1. Sb2STe2 in Cm, #8, under 3 GPa pressure: PET-OMAD-S+D3(BJ) (machine-learned potential) mean atomic volume 24.7 Å^3/atom
2. Mg5Pd4Ni in P4/mmm: r2SCAN meta-GGA mean atomic volume 15.3 Å^3/atom
3. LuZnPO in R-3m, #166: r2SCAN meta-GGA mean atomic volume 15.8 Å^3/atom
4. Cd4SSe2Te in R3m: r2SCAN meta-GGA mean atomic volume 29.5 Å^3/atom
5. CuPd3Au2Sn8 intermetallic in Pm, #6: r2SCAN meta-GGA mean atomic volume 21.8 Å^3/atom
6. L10 NiFe in P4/mmm, #123: MEAM (force field) mean atomic volume 11.5 Å^3/atom; vs experimental value: volume = 11.49 Å³/atom (diffraction)
7. TiGeO4 in C2/m, #12, C2/m ordering, 25% unlike pairs: rigid-ion Morse (force field) mean atomic volume 10.8 Å^3/atom
8. Sn2Ge5Se3Te4 in Cm, #8, biaxial ε∥ = +1%, (100) plane: DFT (PBEsol) mean atomic volume 27.0 Å^3/atom
9. ScMnIr4 intermetallic in F-43m, #216: SevenNet-0 (machine-learned potential) (remark: not the ground state) mean atomic volume 16.7 Å^3/atom
10. TiTa2CoAl8 intermetallic in Pmm2, #25: DFT (PBEsol) mean atomic volume 15.0 Å^3/atom
11. strontium niobium oxide (SrNb2O6) in P-31m, #162: r2SCAN meta-GGA mean atomic volume 14.4 Å^3/atom; vs experimental value: SrNb2O6 (P21/c): volume = 13.18 Å³/atom (diffraction)
12. potassium iron oxide (K6Fe2O5) in Cm, #8: HSE06 hybrid DFT mean atomic volume 20.4 Å^3/atom
13. Ge3Si2C in P3m1, #156, +3% axial strain in the [0001] direction: PET-OMAD-S (machine-learned potential) mean atomic volume 18.3 Å^3/atom
14. C3H20Cl2N2O5Pt in P-1, #2, under 2 GPa pressure: rVV10 (remark: doubtful: the cell isn't fully relaxed) mean atomic volume 8.2 Å^3/atom; vs experimental value: C3H20Cl2N2O5Pt (P-1) at ambient pressure: volume = 9.32 Å³/atom (150 K, diffraction)
15. CuSiP2 in I-42d, #122: PET-OMAD-S (machine-learned potential) mean atomic volume 17.5 Å^3/atom
16. Ti3MoPd2 intermetallic in P-3m1, #164: PET-OMat-S (machine-learned potential) mean atomic volume 15.8 Å^3/atom
17. La2Cr2CSi2 in I4/mmm, #139: r2SCAN+rVV10 mean atomic volume 18.4 Å^3/atom
18. Ti2GaC MAX phase in P6_3/mmc, #194, biaxial ε∥ = -1.5%, (11-20) plane: DFT (PBEsol) mean atomic volume 13.1 Å^3/atom
19. Hf2GaC in R3m: SCAN+rVV10 mean atomic volume 15.8 Å^3/atom
20. Ca2Rh3Zn intermetallic in R-3m, #166, +2% axial strain in the [0001] direction: r2SCAN meta-GGA mean atomic volume 17.9 Å^3/atom
21. pyrite-type PbO2 in Pa-3, #205: r2SCAN meta-GGA mean atomic volume 13.0 Å^3/atom; vs experimental value: PbO2 (P42/mnm): volume = 13.87 Å³/atom (diffraction)
22. Ru5Ir intermetallic in P4/mmm, #123: MACE-MPA-0 (machine-learned potential) mean atomic volume 14.1 Å^3/atom
23. C2H4O2SSe in Pc, -3% uniaxial strain along [010]: SevenNet-0+D3(BJ) (machine-learned potential) mean atomic volume 11.8 Å^3/atom; vs experimental value: unstrained C2H4O2SSe (Pc): volume = 11.87 Å³/atom (173 K, diffraction)
24. beryllium copper zirconium sulfide (BeCu2ZrS4) in Fmm2, #42: r2SCAN meta-GGA mean atomic volume 18.4 Å^3/atom